First-principles data

formula, symmetry, theory, heat of formation [eV per atom], lab value
Ba4La4AlTi7O21N3, P1, r²SCAN, -3.3, -
PbCu₂SiS₄, P3₁21, HSE06, -0.6, -
Ta₂Ni₂InGa, P4̄m2, r²SCAN, -0.2, -
ordered Mg₀.₇₅Cd₀.₂₅S, Pm3̄m, HSE06, -1.3, -
SrCaTaN₃, Cc, r²SCANh, -1.4, -
NiSi₃P₄, Pmc2₁, r²SCAN, -0.3, -
BiTeI, Pmmn, rev-vdW-DF2, -0.3, "BiTeI (P3m1): formation enthalpy = -82.58 kJ/mol (298 K, EMF data of Aliev and Babanly 2008)"
LaIrSe₂S, Pnma, HSE06+D3, -1.5, -
LaRh₂B₂, Fddd, r²SCAN, -0.8, -
TaWC, P3m1, r²SCAN, -0.4, -
Sn₂SiS₄, Pnma, r²SCAN, -0.6, -
Cu₂GeO₃, Pnma, r²SCAN, -1.1, -
CoPt3, Cmmm, r²SCAN, -0.1, -
ZnAlGe₅P₃, Imm2, r²SCAN, -0.2, -
LiAg3Si2O6, P21, r²SCAN+rVV10, -1.8, -
SrCo(SO₄)₂, R3̄, r²SCAN+U, -2.0, -
InBi₃, P4/nmm, r²SCAN+rVV10, 0.1, -
Y₃Zn₂Al₂Ge₄As, R3m, r²SCAN, -0.7, -
CsNa₃Ga₄Sb₁₆, Pm, r²SCAN+rVV10, -0.2, -
Sc₂TaC₂N, P3̄m1, r²SCAN, -1.3, -
SnGe4Se5, Pnma, r²SCAN+rVV10, -0.3, -
Ni₅SbAs, P4/mmm, r²SCAN, -0.2, -
AgCl, P4/nmm, r²SCAN+rVV10, -0.6, AgCl (Fm-3m): formation enthalpy = -127 kJ/mol (298 K)
half-Heusler ZrNiGe, F-43m, GGA-PBEsol, -0.8, -
PuO3, C2/c, r²SCAN, -2.6, -
Th₃O₂S₃, I4/mmm, r²SCAN+rVV10, -2.9, -
cristobalite-type BPO₄, -, r²SCAN, -2.5, -
BaCa₂O₃, P3̄m1, r²SCAN, -3.0, -
WRe₂C, P6₃/mmc, r²SCAN, 0.2, -
CuGe3Si, P-3m1, SCAN, 0.0, -
Au₃SbS₃, R3c, r²SCAN, -0.2, -
La₆Ir₃O, Cmc2₁, r²SCAN, -1.2, -